First-principles data

Compound	Space group	experimental value	Method	Length of lattice vector a [angstrom]	b-axis length [angstrom]	Lattice parameter c [angstrom]	β angle [deg]
CaSnSiO5	C2/c	a = 6.668 Å (X-ray diffraction, on the paper's own axes)	DFT-r2SCAN	6.696	8.902	7.172	113.50